DFT results

1. SbSBr (Pnma): rev-vdW-DF2 lattice constant a 8.266 Å, cell parameter along the b axis 3.959 Å, cell length c 9.814 Å [expt.: a = 8.26, b = 3.97, c = 9.79 Å (diffraction, on the paper's own axes)]